DFT results

## high quartz (silicon(IV) oxide), -3.6% (11-20) biaxial strain
SevenNet-l3i5+D3(BJ) (machine-learned potential) results
strain energy: 22.47 meV atom⁻¹
direction-averaged in-plane stress σ_ip (positive for tension): -7.130 GPa

## ordered CaSn0.5Ge0.5F4 in P4mm
rVV10 results
remark: doubtful
directionally averaged hole effective mass (harmonic mean): 6.985 m_0

## ordered Cd0.5Hg0.5Se0.5Te0.5 in R3m
DFT-r2SCAN results
lowest zone-center optical phonon frequency (negative if imaginary): 23.05 cm⁻¹

## CuAl in R-3m
PET-MAD-S 1.6 (machine-learned potential) results
volume: 13.4 Å³ per atom
experiment: CuAl (C2/m): volume = 14.03 Å³/atom (diffraction)

## GaAlBi2 in P-4m2, +4.5% shear strain between [100] and [001]
SevenNet-0 (machine-learned potential) results
lowest zone-center optical phonon frequency (negative if imaginary): 48.38 cm⁻¹

## Sb2Se3 in Pnma, +1% biaxial strain in the (100) plane
DFT (LDA) results
directionally averaged hole effective mass (harmonic mean): 0.384 m_0
strain energy: 1.315 meV atom⁻¹
direction-averaged in-plane stress σ_ip (positive for tension): 0.794 GPa

## pyrite-type palladium diantimonide, -2% axial strain in the [110] direction
DFT-PBEsol results
volume: 22.4 Å³ per atom
experiment: unstrained PdSb2 (Pa-3): volume = 22.45 Å³/atom (diffraction)

## GaB4P5 in Cm
GFN1-xTB (tight binding) results
remark: doubtful
m_e*: 0.50 m_0

## NiPt7Ge3Si5 in Pm
DFT-PBEsol results
shortest Pt–neighbor distance in the first coordination shell: 2.395 Å
d_max from Pt to its first coordination shell: 3.032 Å

## lithium selenate in Cmcm
MACE-MPA-0 (machine-learned potential) results
volume: 11.5 Å³ per atom
experiment: Li2SeO4 (R-3): volume = 12.41 Å³/atom (diffraction)

## Al5Ag2Co in P-3m1, +0.8% axial strain in the [0001] direction
MS2 results
N(E) within ~0.2 eV of E_F: 0.382 states/eV per atom
DOS spin polarization near E_F: -15.92 %
maximum site-projected spin moment: 1.127 Bohr magnetons

## NaInW2O8 in I-4
DFT-r2SCAN results
volume: 12.0 Å³ per atom
experiment: NaInW2O8 (P2/c): volume = 12.27 Å³/atom (diffraction)

## Ga2InP2As in P3m1
RPBE results
directionally averaged hole effective mass (harmonic mean): 0.150 m_0

## InGaS2, sheet, on the lattice of InGaSe2
DFT-r2SCAN results
remark: doubtful
CBM depth below vacuum: 4.92 eV

## MgPbSSe in R3m, -2.4% biaxial strain in the (11-20) plane
DFT-PBE results
length of lattice vector a: 3.986 Å
cell length c: 19.81 Å
ρ_calc: 6.125 g/cm^3
average nearest-neighbor distance ⟨d_NN⟩: 2.716 Å
shortest Se–neighbor distance in the first coordination shell: 2.718 Å
d_max from Se to its first coordination shell: 3.022 Å

## Sn2SbPCl2, 2D slab, in the Sn2AsPCl2 lattice
DFT-r2SCAN results
remark: doubtful
ionization potential (IP): 4.98 eV

## Mo2WN3 in P-3m1, -0.8% (0001) biaxial strain
PET-MAD-S 1.6 (machine-learned potential) results
volume: 9.9 Å³ per atom

## Ga3Sc2YN6 in C2, +1.5% (010) biaxial strain
vdW-DF2 results
computed band gap: 1.60 eV

## rhombohedral GST-124
DFT-PBE results
volume: 30.4 Å³ per atom

## manganese monotelluride in P63/mmc, +1% axial strain in the [11-20] direction
HSEsol results
remark: not the ground state
magnetization M: 2.31 μB/atom

## Ge4SiC3 in P3m1
DFT-r2SCAN results
remark: doubtful: it includes the strain energy of another functional's geometry
formation energy from the elements: 0.40 eV atom⁻¹

## Ti3Zr2HfN6 in P3m1, +0.5% (11-20) biaxial strain
DFT-PBE results
length of lattice vector a: 3.143 Å
cell length c: 15.34 Å
ρ_calc: 7.478 g/cm^3
average nearest-neighbor distance ⟨d_NN⟩: 2.193 Å
shortest Hf–neighbor distance in the first coordination shell: 2.227 Å
d_max from Hf to its first coordination shell: 2.235 Å

## MgPbSeTe in R3m
DFT-r2SCAN results
remark: doubtful
m_e*: 0.24 m_0

## ordered Cs0.25K0.75Cl in Pm-3m, +1.6% (001) biaxial strain, out-of-plane dimension fixed
DFT-PBE results
strain energy: 1.702 meV atom⁻¹
direction-averaged in-plane stress σ_ip (positive for tension): 0.548 GPa

## Nb3ZrHfN5 in Imm2
rSCAN results
N(E) within ~0.2 eV of E_F: 0.384 states/eV per atom

## ordered YScAl0.5In0.5P3 in P2/m
MACE-MPA-0 (machine-learned potential) results
B_0: 89 GPa

## rhombohedral germanium(II) selenide
PET-OMat-S (machine-learned potential) results
volume: 23.9 Å³ per atom
experiment: GeSe (Pnma): volume = 22.57 Å³/atom (diffraction)

## HfZrSO in P3m1
SevenNet-0 (machine-learned potential) results
formation energy from the elements: -1.75 eV atom⁻¹

## AlInHg in F-43m
DFT-PBEsol results
N(E) within ~0.2 eV of E_F: 0.341 states/eV per atom
mean carrier speed at the Fermi energy: 11.40 10⁵ m/s

## ordered AlSb0.25As0.75 in P-43m, -0.75% (001) biaxial strain
PET-OMAD-S+D3(BJ) (machine-learned potential) results
volume: 23.5 Å³ per atom

## FeMnBr6 in R3, +2.4% (0001) biaxial strain
rev-vdW-DF2 results
maximum site-projected spin moment: 3.590 Bohr magnetons
strain energy: 4.598 meV atom⁻¹
direction-averaged in-plane stress σ_ip (positive for tension): 1.163 GPa

## CuPt-ordered In2PAs in R3m, -1% biaxial strain in the (0001) plane
SCAN results
computed direct gap E_g,dir: 0.435 eV